{"formula": "Ca6AuIn", "sg": "C2/m", "xc": "WC", "DOS within ~0.2 eV of EF [states/eV per atom]": 1.010}
{"formula": "monoclinic Ag2MnC2O6", "sg": "P21/c", "xc": "PBE+U", "net magnetic moment μ [μB/atom]": 0.00}
{"formula": "monoclinic VTi2ZrN4", "sg": "P2/m", "xc": "DFT (PBEsol)", "net magnetic moment μ [μB/atom]": 0.07}
{"formula": "In4Te2SeS", "sg": "P3m1", "xc": "SevenNet-0+D3(BJ) (machine-learned potential)", "ΔEf [eV/atom]": -0.38}
{"formula": "AuSn8Sb", "sg": "C222", "case": "+3% biaxial strain in the (100) plane", "xc": "DFT (PBE)", "remark": "doubtful", "DOS within ~0.2 eV of EF [states/eV per atom]": 0.534, "strain-induced change in total energy [meV/atom]": 8.837}
{"formula": "Ba2InTaO6", "sg": "Fm-3m", "xc": "DFT (PBEsol)", "remark": "doubtful", "hole effective mass (harmonic mean over directions) [m_0]": 1.333}
{"formula": "tetragonal SrPbTi2O6", "sg": "I4mm", "case": "with the lattice vectors of BaSrTi2O6", "xc": "rev-vdW-DF2", "remark": "doubtful", "hole effective mass (harmonic mean over directions) [m_0]": 1.435}
{"formula": "In3P2Sb", "sg": "P3m1", "xc": "DFT (PBEsol)", "Voigt–Reuss–Hill shear modulus [GPa]": 25.60, "VRH Young's modulus [GPa]": 66.56, "elastic stiffness c11 [GPa]": 93.41, "elastic stiffness c12 [GPa]": 38.58, "elastic stiffness c13 [GPa]": 32.39, "elastic stiffness c33 [GPa]": 105.6}
{"formula": "trigonal ScGe2SbSe5", "sg": "P3m1", "xc": "DFT-LDA", "remark": "doubtful", "average electron effective mass [m_0]": 0.55}
{"formula": "Rb2AgSbCl6", "sg": "Fm-3m", "case": "-1.2% biaxial strain in the (111) plane", "xc": "DFT-LDA", "hole effective mass (harmonic mean over directions) [m_0]": 0.311, "strain-induced change in total energy [meV/atom]": 0.951, "half-trace of the in-plane stress tensor (compression negative) [GPa]": -0.413}
{"formula": "MoFeB8", "sg": "C2/m", "xc": "PBE+rVV10L", "DOS within ~0.2 eV of EF [states/eV per atom]": 0.103}
{"formula": "orthorhombic MnCoNi2", "sg": "Pmm2", "xc": "PET-OMat-S (machine-learned potential)", "Voigt–Reuss–Hill shear modulus [GPa]": 83.29, "VRH Young's modulus [GPa]": 211.6}
{"formula": "hexagonal MgLaTl", "sg": "P-62m", "case": "-1.6% strain applied along the [11-20] axis", "xc": "DFT (PBEsol)", "strain-induced change in total energy [meV/atom]": 1.512, "tension-positive uniaxial stress [GPa]": -1.092}
{"formula": "LiGaO2", "sg": "P4/mmm", "case": "+1.6% uniaxial strain along [001]", "xc": "LAK", "volume [Å3/atom]": 8.6, "experiment": "unstrained LiGaO2 (Pna21): volume = 10.75 Å³/atom (diffraction)"}
{"formula": "Na2SeO", "sg": "P-6m2", "xc": "DFT (PBE)", "theoretical electronic band gap [eV]": 0.35}
{"formula": "cubic LuAuAl", "sg": "F-43m", "xc": "DFT (PBE)", "volume [Å3/atom]": 23.1}